Computed values

ordered Zr0.5Ti0.5MoSi2 (space group Pmm2)
functional: LDA
density of states within about 0.2 eV of the Fermi level: 0.648 states/eV per atom

CaAgGaSb2 (space group P3m1), (0001)-plane biaxial strain: +1%
functional: PBEsol
lattice constant a: 4.566 Å
lattice constant c: 7.294 Å
density: 5.815 g/cm³
mean distance to the nearest neighbour: 2.801 Å
shortest distance from Ca to its first shell of neighbours: 3.115 Å
longest distance from Ca to its first shell of neighbours: 3.965 Å

Ca2FeNbO6 (space group P21/m)
functional: PBE+U
largest spin moment on one atom: 4.270 μB

Sb2SeTe2, nanosheet
functional: PET-OMat-S (machine-learned potential)
lowest optical phonon at the zone centre (negative if imaginary): 41.68 cm⁻¹

MnFePt2 (space group P4/mmm)
functional: r2SCAN
net magnetic moment: 0.00 μB per atom

ordered Zr0.5Ti0.5Se2, nanosheet, -0.8% in-plane biaxial strain
functional: PET-OMat-S (machine-learned potential)
energy relative to the unstrained cell: 1.092 meV/atom
mean in-plane stress, positive in tension: -0.565 N/m

ordered NiAs0.5Sb0.5 (space group P-6m2), +3% uniaxial deformation along [11-20]
functional: PBE
volume: 16.6 Å³ per atom

ordered MnS0.5Te0.5 (space group R3m)
functional: PBE
volume: 26.5 Å³ per atom

ordered Mg0.25Zn0.75O (space group Cm), +3% uniaxial deformation along [001]
functional: HSE06+D3(BJ)
calculated band gap: 2.88 eV
lab value: Mg0.25Zn0.75O (alloy, wurtzite, P63mc): band gap = 3.8 eV (film, 300 K, optical absorption)

Cs2CaH2Cl2 (space group P4/mmm), on the lattice of Rb2CaH2Cl2
functional: PBE+D4
remark: doubtful
hole mass (harmonic mean over directions): 3.546 m_e

Te4Se5 (space group P1), P1-type order, 44% pairs of dissimilar atoms
functional: PBE+D3
remark: doubtful: it includes the strain energy of another functional's geometry
energy relative to the P1 order with 89% unlike pairs: 24.96 meV/atom

ordered In0.5Al0.5P0.5Sb0.5 (space group R3m), (0001)-plane biaxial strain: -1%
functional: r2SCAN
remark: without LO-TO splitting
highest zone-center phonon frequency: 418 cm⁻¹

C (space group R-3)
functional: r2SCAN
density: 3.538 g/cm³
mean distance to the nearest neighbour: 1.490 Å
lattice constant a: 6.353 Å
lattice constant c: 3.871 Å
shortest distance from C to another atom: 1.475 Å
lab value: C (lonsdaleite, P63/mmc): density = 3.51 g/cm³

In2NP (space group P-6m2)
functional: PBE+D3(BJ)
remark: doubtful
density of states within about 0.2 eV of the Fermi level: 0.187 states/eV per atom

SiO2 (space group Ima2), +2% biaxial strain in the (001) plane, other dimensions held
functional: PBEsol
remark: doubtful
hole mass (harmonic mean over directions): 4.726 m_e

TiWCP (space group R3m)
functional: WC
remark: doubtful: it includes the strain energy of another functional's geometry
formation energy: -0.61 eV per atom

TaWN2 (space group P-6m2), (10-10)-plane biaxial strain: -2.25%
functional: PBEsol
volume: 10.1 Å³ per atom

4H-SiC, +2% uniaxial deformation along [0001]
functional: PET-OMAD-S (machine-learned potential)
volume: 10.5 Å³ per atom
lab value: unstrained SiC (R3m): volume = 10.36 Å³/atom (diffraction)

AlCoPtNi (space group Pmm2)
functional: PBEsol
remark: doubtful
net magnetic moment: 0.38 μB per atom

Zr3HfO8 (space group I-42m)
functional: HSE06
remark: doubtful: it includes the strain energy of another functional's geometry
energy relative to the P-4m2 order: -0.315 meV/atom

ordered Hf0.75Zr0.25O2 (space group P-42m), (001) biaxial strain, ε_∥ = -3.6%, ε_⊥ = 0
functional: r2SCAN
calculated smallest direct gap: 5.226 eV

ordered Mg0.375Zn0.625S0.125Se0.875 (space group Pm)
functional: PBE
calculated smallest direct gap: 1.599 eV

rock-salt NbC (space group Fm-3m)
functional: revPBE
volume: 11.3 Å³ per atom
lab value: volume = 11.16 Å³/atom (diffraction)

LuH3O3 (space group P63)
functional: PBEsol
hole mass (harmonic mean over directions): 1.060 m_e